Simulation summary

Experiment gives unstrained KMgF3 (Pm-3m) a static permittivity of 5.39 (single crystal, infrared reflectivity at room temperature). Within GGA-PBE, cubic perovskite KMgF3 (Pm-3m, no. 221) ((001) biaxial strain, ε = +2.4%) is found to have a static ε_r of 7.9. Within GGA-PBE, ScInN2 (P3m1, no. 156) ((0001) biaxial strain, ε = +3.6%) (remark: doubtful) is found to have a static ε_r of 15.5.